First-principles data

According to RPBE, the (001) surface of Hf2Zr3In3 in Immm has a RPBE molecular adsorption energy of NH3 of -0.80 eV. At the r²SCAN level, a neutral vacancy on the Ga sublattice (V_Ga) in Ga4Au6Na in P-6m2 (Ga-rich) shows an energy of formation of 0.46 eV. According to r²SCAN+U, V2Cu3Bi4O14 in P-1 has a V/N of 13.5 A^3/atom. In experiments on it, the volume is 13.40 Å³/atom (293 K, diffraction). According to r²SCAN, Y3SbO7 in Cmcm has an enthalpy of formation of -3.25 eV per atom. At the r²SCAN level, Ag in an interstitial position (Ag_i) in Ra2MgP2O8 in P21/c shows a single-atom silver binding energy in the host of -3.32 eV, a partial atomic volume of a single added Ag atom of 16.7 Å^3 and a change in total cell magnetisation on addition of one silver atom of 1 μB. According to the study of a defect in HSE06 (with r²SCAN+rVV10's lattice and size correction), a Co-on-Sn substitution (Co_Sn) in SnIn6Br8 in R-3 has an acceptor transition level of the defect above the valence band maximum (HSE06) of 1.74 eV. According to r²SCAN, a (011) slab of ZrHfN in Pmn21 has a surface energy per unit area of 2.28 J m⁻². At the r²SCAN+rVV10 level, a (10-10) slab of Be17Zr2 in R-3m shows a surface energy per unit area of 2.96 J m⁻². According to r²SCAN, Ca2Au6Sn in P-3m1 has a crystallographic density Dx of 11.78 g/cc, a decomposition energy ΔEd (compound minus competing phases) of 6 meV per atom, a cohesive energy per atom of 3.68 eV per atom and an electronic density of states at the Fermi level N(EF) of 0.30 per eV per atom. At the r²SCAN+rVV10 level, a (100) slab of InBF4 in Pnma (remark: perhaps lowered by a distortion) shows a surface energy per unit area of 0.20 J m⁻². According to HSE06, In2Ba3O5Te in P4/mmm has a V/N of 19.7 A^3/atom. At the r²SCAN level, Rh2ScF9 in P321 shows a magnetic moment of 0.00 Bohr magnetons per atom.